How well do first-principles methods describe tugtupite (Na4BeAlSi4O12Cl)?

Lattice constant a
- calculated, r2SCAN: 8.622 Å
- measured: 8.626 Å (306 K, diffraction)
- measured: 8.64 Å (tugtupite)
- measured: 8.626 Å (338 K, diffraction)
- measured: 8.583 Å (beryllosodalite, tetragonal)

Density
- calculated, r2SCAN: 2.36 g/cm³
- measured: 2.34 g/cm³ (tugtupite, X-ray density)
- measured: 2.28 g/cm³ (tugtupite)
- measured: 2.36 g/cm³ (tugtupite, calculated from lattice constants, X-ray cell)

Lattice constant c
- calculated, r2SCAN: 8.87 Å
- measured: 8.856 Å (306 K, diffraction)
- measured: 8.874 Å (tugtupite)

Volume
- calculated, r2SCAN: 14.34 Å³/atom
- measured: 14.33 Å³/atom (338 K, diffraction)
- measured: 14.40 Å³/atom (293 K, diffraction)
- measured: 14.33 Å³/atom (306 K, diffraction)

Bulk modulus
- calculated, r2SCAN: 61.8 GPa
- measured: 62 GPa (tugtupite)